Computed values

Compound; Symmetry; Case; experimental value; Theory; Remark; Result
rhombohedral BN; -; uniaxial strain ε = +1.5% along [11-20]; "unstrained BN (P63/mmc): thermal conductivity = 4.8 W/(m K) (along c, 295 K, time-domain thermoreflectance); unstrained BN (h-BN, P63/mmc): thermal conductivity = 602 W/(m K) (in the basal plane, 298 K, trilayer, uncertainty 247); unstrained BN (zincblende, F-43m): thermal conductivity = 7.4 W/(cm K)"; rev-vdW-DF2; doubtful; "orientation-averaged phonon thermal conductivity at 300 K 292.0 W/mK; κL perpendicular to c at 300 K 433.3 W/mK; lattice thermal conductivity in the c direction at 300 K 9.385 W/mK; average κL at 300 K (isotopically pure) 340.1 W/mK"
Mn-Al compound MnAl3; Pm-3m; under 12 GPa; -; DFT-PBEsol; -; lowest optical-branch frequency at the BZ center (negative for an imaginary mode) 245.1 cm^-1
In3Y2SbTe6; Cm; -; -; optB88-vdW; doubtful: the gap is so narrow that the bands may be inverted; electron effective mass m* 0.34 mₑ
α-SnS; Pnma; under biaxial strain of +3% in the (100) plane; unstrained SnS (orthorhombic, Pnma): band gap = 1.08 eV (single crystal, 300 K, indirect, optical absorption); evGW0@r2SCAN; doubtful: the result may owe much to the strain of another method's geometry; computed band gap 1.75 eV